Computed values

- α-zinc dichloride (110), 10.3 Å thick film: HSE06@PBE ionization potential (IP) 8.82 eV
- CoNiCu<sub>2</sub> (No. 8), platinum substituting for nickel (next to 4 Co, 6 Cu and 2 Ni), doped with 16.7% platinum: BLYP near-Fermi-level density of states (DOS, window half-width ≈ 0.4 eV) 0.989 states/eV per atom, DOS spin polarization near E<sub>F</sub> -62.73 %, net spin magnetisation per cell 12.12 Bohr magnetons, maximum site-projected spin moment 1.650 Bohr magnetons
- indium(III) arsenide (No. 44), neutral interstitial copper, 32-atom simulation cell, +2.25% equibiaxial strain parallel to (110): GGA-PBE largest displacement magnitude among host-lattice atoms 0.116 angstrom
- TiMoN (No. 109): r²SCAN cell length a 4.234 angstrom, lattice parameter c 8.037 angstrom, D<sub>calc</sub> 7.275 g/cc, nearest-neighbor distance averaged over all atoms 2.069 angstrom, minimum interatomic distance 2.060 angstrom
- beta-gallia (100) (No. 12), 12.1 Å thick film: GGA-PBEsol E<sub>vac</sub> − E<sub>CBM</sub> 5.16 eV [experiment: electron affinity 4 eV (single crystal, (100) face, photoemission spectroscopy)]
- TiSiO4 (Cmmm), (100) surface, 9.4 Å film: BLYP E<sub>vac</sub> − E<sub>CBM</sub> 6.57 eV
- InGa2Al2N5 (Cm), neutral Ga vacancy (site 2 of 2), 30-atom cell: HSE06@PBE calculated largest spacing between adjacent energy levels near the Fermi level 1.080 eV, calculated occupied-unoccupied gap 0.825 eV, net spin magnetisation per cell 3 Bohr magnetons, maximum site-projected spin moment 0.247 Bohr magnetons
- ordered AlP<sub>0.25</sub>Sb<sub>0.25</sub>As<sub>0.5</sub> (No. 82): HSEsol calculated largest spacing between adjacent energy levels near the Fermi level 1.653 eV, calculated occupied-unoccupied gap 1.653 eV
- ordered WS<sub>0.5</sub>Se<sub>1.5</sub> (No. 12), chlorine substituting for selenium (site 2 of 3), doped with 16.7% chlorine: PBE+D3(BJ) (remark: doubtful) net spin magnetisation per cell 0.085 Bohr magnetons, maximum site-projected spin moment 0.041 Bohr magnetons
- Cu (Fm-3m), (001) surface, 14.3 Å film: r2SCAN+rVV10 near-Fermi-level density of states (DOS, window half-width ≈ 0.2 eV) 0.271 states/eV per atom
- ordered H<sub>2</sub>Cd<sub>0.5</sub>Zn<sub>0.5</sub>O<sub>2</sub> (No. 10), copper substituting for zinc, site fraction 1/4: rev-vdW-DF2 net spin magnetisation per cell 1 Bohr magnetons, maximum site-projected spin moment 0.601 Bohr magnetons
- GeBiSbTe4 (R3m, no. 160), two-dimensional crystal, 2-layer: optB88-vdW (remark: doubtful: it includes the strain energy of another functional's geometry) cleaving energy 0.45 J/m2
- IrNiSi2 (Pmm2), (110) surface, 4.5 Å film: RPBE (remark: doubtful: it includes the strain energy of another functional's geometry) surface formation energy 1.11 J/m2
- Rb<sub>4</sub>HCl<sub>3</sub> (110) (No. 123), 12.9 Å thick film: GGA-PBEsol surface formation energy 0.10 J/m2
- V<sub>3</sub>MoCo<sub>4</sub>Si<sub>4</sub> (No. 215): GGA-PBE D<sub>calc</sub> 6.120 g/cc, nearest-neighbor distance averaged over all atoms 2.356 angstrom, cell length a 5.451 angstrom, average nearest-neighbor distance around V (CN = 4) 2.356 angstrom, average nearest-neighbor distance around Mo (CN = 4) 2.373 angstrom
- MgCd<sub>2</sub>Te<sub>3</sub> (11-20) (No. 156), 4.7 Å thick film: r2SCAN+D4 ionization potential (IP) 5.85 eV